Calculated properties

Q: What does r2SCAN+D3(BJ)-ATM give for PTaO4 in Cmcm?
A: The Voigt–Reuss–Hill shear modulus is 95.30 GPa and the aggregate Young's modulus Y (VRH) is 238.7 GPa.

Q: What does LDA give for SnSi5 in C2/m?
A: The lattice parameter a is 20.42 Å, the lattice parameter b is 3.933 Å, the lattice constant c is 6.499 Å, the density is 3.297 g/cc, the mean nearest-neighbour distance is 2.369 Å and the conventional unit cell angle β is 90.21 °.

Task: estimate the HSE06 result for ordered Al0.75In0.25N in Pm-3m.
Answer: calculated energy band gap 3.21 eV

Q: What does PBEsol give for In5BN3P3 in Cm?
A: The density is 5.547 g/cc, the mean nearest-neighbour distance is 2.099 Å, the lattice parameter a is 13.65 Å, the lattice parameter b is 3.688 Å, the lattice constant c is 8.930 Å and the conventional unit cell angle β is 106.4 °.

Task: estimate the PBE result for TiTaRu2 in P4/mmm.
Answer: lattice parameter a 3.111 Å, lattice constant c 6.310 Å, density 11.72 g/cc, mean nearest-neighbour distance 2.692 Å, shortest Ru nearest-neighbour distance 2.676 Å and maximum distance from Ru to its first-shell neighbors 3.261 Å

Q: What does PBEsol give for CsRbOs4O12 in I-4m2 (-1% biaxial strain in the (001) plane)?
A: The mean density of states in a window of roughly ±0.4 eV centred on EF is 0.525 states/eV per atom and the mean in-plane stress σ∥ (positive = tensile) is -2.071 GPa.

Task: estimate the HSE06 result for YScGaN3 in P3m1.
Answer: calculated energy band gap 1.82 eV

Q: What does MACE-MPA-0 (machine-learned potential) give for MoSnSi in P3_212 (-3% (0001) biaxial strain, out-of-plane dimension fixed)?
A: The strain-induced change in total energy is 44.13 meV atom⁻¹ and the mean in-plane stress σ∥ (positive = tensile) is -16.48 GPa.

Task: estimate the LDA result for CaCu5-type YNi5.
Answer: net spin moment 0.00 μ_B/atom

Task: estimate the PET-OMat-S (machine-learned potential) result for Ba2Pd4PGe3 in P4mm.
Answer: V/N 21.2 Å³ per atom

Q: What does PBEsol give for germanium monoselenide in Fm-3m (at the lattice parameters of SnSe)?
A: The calculated direct gap Eg,dir is 0.283 eV.
Measurements on unstrained GeSe (orthorhombic layered, Pnma) find a smallest direct gap of 1.21 eV (300 K, photoreflectance).

Task: estimate the r2SCAN result for BiIn2GaO6 in R3 (remark: without LO-TO splitting).
Answer: maximum zone-center phonon frequency (no LO-TO splitting) 606 cm-1

Q: What does PET-OMat-S (machine-learned potential) give for wurtzite InN in P63mc (-1.5% uniaxial strain along [0001])?
A: The strain-induced change in total energy is 1.905 meV atom⁻¹ and the stress along the uniaxial loading direction (positive for tension) is -2.472 GPa.

Q: What does PBEsol give for WNb in Cmmm?
A: The V/N is 16.4 Å³ per atom.

Q: What does PBEsol give for HfTi4NbC6 in P3m1?
A: The calculated energy band gap is 0.00 eV.

Task: estimate the PET-MAD-S 1.6 (machine-learned potential) result for In6GaAs7 in R3m (+0.5% biaxial strain in the (0001) plane).
Answer: V/N 27.8 Å³ per atom

Q: What does PBEsol give for copper (at p = 10 GPa)?
A: The lattice parameter a is 3.504 Å, the density is 9.812 g/cc, the mean nearest-neighbour distance is 2.478 Å, the shortest Cu nearest-neighbour distance is 2.478 Å, the maximum distance from Cu to its first-shell neighbors is 2.478 Å and the volume change is -5.145 %.
Experimentally, Cu (fcc, Fm-3m) at ambient pressure has a = 3.61 Å (298 K) and a density of 8.9 g/cm³ (298 K).

Q: What does PBEsol give for Mn2Fe2PdNi11 in Amm2?
A: The net spin moment is 1.20 μ_B/atom.

Task: estimate the r2SCAN result for CoNiSi in F-43m (remark: doubtful).
Answer: V/N 12.7 Å³ per atom

Q: What does rev-vdW-DF2 give for GeBi4Te7 in P-3m1?
A: The calculated direct gap Eg,dir is 0.393 eV.
When it is measured, the band gap is 0.21 eV (powder, temperature dependence of resistivity in the intrinsic region).

Q: What does PBE give for CdMgC2S6 in R-3?
A: The calculated direct gap Eg,dir is 1.378 eV.

Q: What does PBE give for ordered CuGa0.5Al0.5O2 in C2/m (remark: doubtful)?
A: The orientationally averaged effective hole mass (harmonic average) is 1.676 m0, the isotropic Poisson ratio (VRH) is 0.313 and the vL (polycrystal) is 6.707 km/s.

Task: estimate the PBEsol result for tantala in Cmmm.
Answer: total energy with respect to the Pmm2 structure -29.72 meV atom⁻¹

Task: estimate the MACE-MPA-0 (machine-learned potential) result for Ce2HfO6 in Immm.
Answer: Debye characteristic temperature from elastic data 408.6 K

Task: estimate the EAM (force field) result for Fe2Co2Pd3Ni in P2/m ((001)-plane biaxial strain: +0.8%).
Answer: strain-induced change in total energy 1.499 meV atom⁻¹ and mean in-plane stress σ∥ (positive = tensile) 2.311 GPa

Task: estimate the PBEsol+U result for VNbO4 in P2_1.
Answer: effective mass of electrons 2.15 m0

Task: estimate the MS2 result for CoNi2Si6 in I4/mmm.
Answer: V/N 12.8 Å³ per atom

Q: What does CHGNet 0.3.0 (machine-learned potential) give for ordered Ba0.5Sr0.5NbO3 in Fm-3m ((001)-plane biaxial strain: +1%)?
A: The V/N is 14.2 Å³ per atom.

Q: What does PBE give for a sheet of GeSb2Se4?
A: The mean nearest-neighbour distance is 2.791 Å, the geometric thickness (center to center of the outermost atoms) is 10.58 Å, the lattice parameter a is 4.016 Å and the mean first-shell distance at the Se site is 2.924 Å.

Q: What does GW (G₀W₀@PBE) give for cubic BTO (at p = 6 GPa)?
A: The calculated direct gap Eg,dir is 3.163 eV.
Experiment gives BaTiO3 (Pm-3m) at ambient pressure a band gap of 3.41 eV (thermal gap from high-temperature equilibrium conductivity (above 600 C), conductivity minimum vs PO2).

Q: What does HSE03 give for Pb2HfTiO6 in I4mm (at 5 GPa)?
A: The calculated energy band gap is 3.25 eV.

Task: estimate the PBE+D3(BJ) result for ordered AlAs0.5Sb0.5 in P3m1.
Answer: effective mass of electrons 0.11 m0